| crystal | symmetry | system | expt. | theory | remark | highest-frequency Γ mode without LO–TO splitting [cm^-1] |
|---|---|---|---|---|---|---|
| hcp Au | P63/mmc | -0.8% biaxial strain in the (11-20) plane | - | PBE+D3 | without LO-TO splitting | 152 |
| NbSiC2 | No. 156 | - | - | PET-OMat-S (machine-learned potential) | without LO-TO splitting | 705 |
| GaAl2AsSb2 | No. 44 | - | - | PET-OMat-S (machine-learned potential) | without LO-TO splitting | 335 |
| silicon | No. 206 | biaxially strained by +1.5% in the (001) plane | unstrained Si (Fd-3m): highest zone-centre phonon = 520 cm⁻¹ (Raman scattering) | DFT (PBE) | without LO-TO splitting | 430 |
| magnesium cadmium zinc selenide MgCdZn3Se5 | No. 160 | - | - | PET-OMat-S (machine-learned potential) | without LO-TO splitting | 306 |
| Al3BP2As2 | No. 25 | - | - | SevenNet-0 (machine-learned potential) | without LO-TO splitting | 614 |
| TiSSe | - | sheet | - | GFN1-xTB (tight binding) | without LO-TO splitting | 310 |
| Pt3CoSiGe3 | No. 6 | - | - | PET-OMat-S (machine-learned potential) | without LO-TO splitting | 373 |
| α-BeCl2 | Ibam | -1% biaxial strain in the (100) plane | - | MACE-MPA-0+D3(BJ) (machine-learned potential) | without LO-TO splitting | 668 |
| GaInAsSb | No. 25 | - | - | DFT (PBE) | without LO-TO splitting | 214 |
| strontium lead titanium oxide SrPbTi2O6 | No. 121 | - | - | MACE-MPA-0 (machine-learned potential) | without LO-TO splitting | 773 |
| Ti3Co3GeSi2 | No. 189 | - | - | DFT (PBEsol) | without LO-TO splitting | 439 |
| Ge3N4 | I-43d | - | Ge3N4 (Fd-3m): highest zone-centre phonon = 854 cm⁻¹ (polycrystal, Raman) | DFT (PBEsol) | without LO-TO splitting | 834 |
| YSc2N3 | P-3m1 | - | - | DFT (r2SCAN) | without LO-TO splitting | 635 |
| vacancy-ordered double perovskite rubidium hexabromotellurate | - | - | - | DFT (PBE) | without LO-TO splitting | 190 |
| zirconium titanium niobium nitride ZrTiNb4N6 | No. 5 | - | - | PET-OMAD-S (machine-learned potential) | without LO-TO splitting | 605 |